Mg₂CdZn₂S₅ (I4̄m2) (-1.5% biaxial strain in the (001) plane) was studied in r²SCAN, where its V/N equals 22 Å³ per atom. InAl₃N₂As₂ (P3m1) was studied in HISS, where its V/N equals 17 Å³ per atom. CaTe (P6₃/mmc) (+1.5% uniaxial strain along [1-100]) was studied in PET-OMat-S+D3(BJ) (machine-learned potential), where its V/N equals 32 Å³ per atom. When unstrained CaTe (Fm-3m) is measured, the volume is 31.93 Å³/atom (diffraction). MoAl2Cu (Pmmm) was studied in HISS, where its V/N equals 14 Å³ per atom. Within LDA, cadmium thiogallate (CdGa₂S₄) is found to have a V/N of 21 Å³ per atom. Experiment gives CdGa2S4 (I-4) a volume of 22.37 Å³/atom (diffraction). In₃BiSb₄O₁₂ (P1) was studied in PBEsol, where its V/N equals 18 Å³ per atom. Within r²SCAN, InAl₂N₃ (I4̄m2) (+1.5% uniaxial strain along [110]) is found to have a V/N of 12 Å³ per atom. Within PBEsol, Ag2ZnGeSeS3 (Cm) is found to have a V/N of 22 Å³ per atom.